Computed values

| Formula | Space group | experimental value | Theory | Birefringence | Refractive index |
|---|---|---|---|---|---|
| Gd2Mo3O12 | C2/c | Gd2Mo3O12 (orthorhombic, Pba2): refractive index = 1.8146 (single crystal, at 1064.2 nm, middle principal value) | HSE06, on the structure from r2SCAN+U+rVV10, of the electrons alone, at long wavelengths | 0.051 | 1.988 |
| barium trimolybdate (BaMo<sub>3</sub>O<sub>10</sub>) | P2<sub>1</sub>/c, #14 | - | r2SCANh, of the electrons alone, at long wavelengths | 0.234 | 2.039 |
| HgCd4Te5 | I-4 | - | r2SCAN, of the electrons alone, at long wavelengths | 0.001 | 2.913 |
| B4 magnesium selenide | - | MgSe (rock salt, Fm-3m): refractive index = 2.44 (at 589 nm) | r2SCAN, of the electrons alone, at long wavelengths | 0.024 | 2.059 |
| SiN2 | Pa-3 | - | r2SCAN, of the electrons alone, at long wavelengths | 0.000 | 2.281 |
| pyrochlore Y2Ge2O7 | Fd-3m | Y2Ge2O7 (P41212): refractive index = 1.84 | r2SCAN, of the electrons alone, at long wavelengths | 0.000 | 2.022 |
| InZn<sub>3</sub>CuS<sub>5</sub> | P1, #1 | - | r2SCANh, of the electrons alone, at long wavelengths | 0.037 | 2.398 |
| trirutile-type magnesium ditantalate | - | refractive index = 2.18 (along c, direct focusing in a polarizing microscope) | r2SCANh, of the electrons alone, at long wavelengths | 0.094 | 2.109 |
| Ag2BeSiS4 | I-4 | - | r2SCAN, of the electrons alone, at long wavelengths | 0.106 | 2.429 |
| magnesium metastannate (MgSnO<sub>3</sub>) | R3c, #161 | - | r2SCANh, of the electrons alone, at long wavelengths | 0.007 | 1.891 |
| TlNaS<sub>2</sub> | R-3m, #166 | - | r2SCANh, of the electrons alone, at long wavelengths | 0.490 | 2.540 |
| Pb<sub>2</sub>Ca<sub>3</sub>O<sub>7</sub> | Cmc2<sub>1</sub>, #36 | - | r2SCANh, of the electrons alone, at long wavelengths | 0.061 | 2.103 |
| FeCa<sub>2</sub>O<sub>3</sub>Cl | P4/nmm, #129 | - | HSE06, on the structure from r2SCAN, of the electrons alone, at long wavelengths | 0.089 | 1.978 |
| InGeTe3 | P-31m | - | r2SCAN, of the electrons alone, at long wavelengths | 0.678 | 3.435 |
| K<sub>2</sub>Sb<sub>4</sub>S<sub>7</sub> | C2/c, #15 | - | r2SCAN, of the electrons alone, at long wavelengths | 0.385 | 2.564 |
| KCaSiO<sub>4</sub>H | P2<sub>1</sub>, #4 | - | r2SCANh, of the electrons alone, at long wavelengths | 0.013 | 1.614 |
| Cu<sub>2</sub>SrO<sub>2</sub> | I4<sub>1</sub>/amd, #141 | - | HSE06, of the electrons alone, at long wavelengths | 0.039 | 2.171 |
| Bi<sub>4</sub>O<sub>7</sub> | P-1, #2 | - | r2SCANh, of the electrons alone, at long wavelengths | 0.136 | 2.365 |
| KGe<sub>2</sub>V<sub>3</sub>O<sub>9</sub> | P6<sub>3</sub>/mmc, #194 | - | HSE06, on the structure from r2SCAN+U, of the electrons alone, at long wavelengths | 0.236 | 1.838 |
| MgHfO3 | R3c | - | HSE06, of the electrons alone, at long wavelengths | 0.021 | 1.915 |
| W<sub>3</sub>As<sub>2</sub>O<sub>12</sub> | P2<sub>1</sub>/c, #14 | - | HSE06, of the electrons alone, at long wavelengths | 0.115 | 1.873 |
| LaScS3 | Pnma | - | r2SCAN, of the electrons alone, at long wavelengths | 0.063 | 2.675 |
| low-temperature WLa<sub>2</sub>O<sub>6</sub> | - | - | HSE06, of the electrons alone, at long wavelengths | 0.008 | 2.091 |
| K2CoV2O7 | P-421m | - | HSE06, on the structure from r2SCAN+U, of the electrons alone, at long wavelengths | 0.188 | 1.726 |